1. NaMgAs in P4/nmm: r2SCAN+rVV10 crystallographic density Dx 2.99 g/cm³, signed distance to the hull of all other phases (positive above) -96 meV atom⁻¹, E_coh per atom 2.79 eV per atom
2. Sc2Mg6SnC in P3m1: DFT-r2SCAN crystallographic density Dx 2.83 g/cm³, signed distance to the hull of all other phases (positive above) 104 meV atom⁻¹, E_coh per atom 3.15 eV per atom, N(EF) 0.41 per eV per atom
3. tetragonal BaAl2Ge2 in I4/mmm, no. 139: r2SCAN+rVV10 atomic volume 23.4 Å3/atom [measured: volume 23.56 Å³/atom (diffraction)]
4. Rb2ZnTiO4 in Cmc21: a learned potential, which relaxed it where DFT didn't MLIP-optimized volume 17.84 Å3/atom, formation energy E_f from a purely MLIP-based relaxation -2.373 eV per atom, energy above the hull after geometry optimization with a machine-learning force field alone 43 meV atom⁻¹
5. orthorhombic SrIrH7 in P212121, no. 19: r2SCAN+rVV10, harmonic lowest optical phonon frequency ω_opt(Γ) in r2SCAN (< 0 if imaginary) 10 cm⁻¹, largest vibrational wavenumber at the Brillouin-zone centre (r2SCAN, LO shift omitted) 2236 cm⁻¹, softest cell-doubling zone-boundary phonon in r2SCAN (imaginary frequencies given as negative) 36 cm⁻¹, largest imaginary phonon frequency (r2SCAN, given as negative, 0 if none) 0 cm⁻¹, upper limit of the r2SCAN phonon spectrum 2236 cm⁻¹, mean phonon wavenumber at the r²SCAN level 919 cm⁻¹
6. orthorhombic Ba3Ge4 in Immm, no. 71: DFT-r2SCAN magnetic moment 0.00 μ_B/atom
7. tetragonal HgNbO3 in I41/amd, no. 141: r2SCAN+rVV10 E_f -2.15 eV per atom
8. cubic YHO in F-43m, no. 216: PBEsol, at 300 K with vibrations mean atomic volume at T = 300 K from the PBEsol functional with lattice vibrations 12.19 Å3/atom
9. monoclinic TaSe2Br2 in C2/m, no. 12: an independent-particle absorption spectrum (r2SCAN+rVV10, shifted to HSE06's gap) birefringence Δn at 589 nm 0.315, refractive index at a wavelength of 589 nm 2.72, calculated offset of the absorption edge above Eg 0.15 eV
10. LiGeBr3 in P63: r2SCAN+rVV10 crystallographic density Dx 3.94 g/cm³, signed distance to the hull of all other phases (positive above) 30 meV atom⁻¹, E_coh per atom 3.03 eV per atom
11. orthorhombic Na3PO2S2 in Pnma, no. 62: DFT-r2SCAN E_f -1.68 eV per atom
12. trigonal NaGaTi2O2 in P-3m1, no. 164: DFT-r2SCAN E_f -1.91 eV per atom